Calculated properties

- PtSi (Pmmn): LDA (remark: doubtful: it includes the strain energy of another functional's geometry) enthalpy of formation -0.6 eV/atom [experimental value: PtSi (Pnma): formation enthalpy -120 kJ/mol (298.15 K)]
- CO₂ (Cmce): RPA@r²SCAN enthalpy of formation -1.4 eV/atom
- C₁₄H₁₈Br₂I₂N₂ (P-1): PET-MAD-S 1.6 (machine-learned potential) enthalpy of formation -0.1 eV/atom
- TaWTi₃C₅ (R3m): GGA-PBEsol volume 10 Å³/atom
- Pb₅Ge₄Si₇ (Pm), under +3.6% shear between [010] and [001]: r²SCAN density of electronic states g(E) within roughly 0.4 eV on either side of the Fermi level 0.202 states/eV per atom, total energy per atom referenced to zero strain 1.829 meV per atom, shearing stress (τ) 0.632 GPa
- CoRuNi₂Si₄ (P4mm): PET-OMat-S (machine-learned potential) (remark: without LO-TO splitting) highest Γ-point phonon frequency 410 cm-1
- NpI3 (P63/m): PBEsol+U (remark: not the ground state) directionally averaged hole effective mass (harmonic mean) 0.608 m₀, largest atomic spin magnetic moment 4.066 μB
- Sr₃Mg₃In₂Ga (P-62m): r²SCAN volume 30 Å³/atom
- Sc₂GeSe₄ (Fd-3m): GAM elastic modulus C44 9.61 GPa, Poisson's ratio ν_H in the Hill approximation 0.393, aggregate compressional wave velocity V_P 3.781 km s⁻¹, polycrystalline shear wave velocity 1.591 km s⁻¹, Debye characteristic temperature from elastic data 177.9 K
- CuCdAlSe₃ (Cm): HSE06 calculated E_gap 1.4 eV
- AuCu₃Sn₄ (C2/m), (100)-plane biaxial strain: -2.4%: PET-MAD-S 1.6 (machine-learned potential) total energy per atom referenced to zero strain 10.88 meV per atom, avg. in-plane stress (+ = tension) -3.664 GPa
- Au3Ag4 (Immm), +2.25% uniaxial strain along [100]: TM density of electronic states g(E) within roughly 0.2 eV on either side of the Fermi level 0.258 states/eV per atom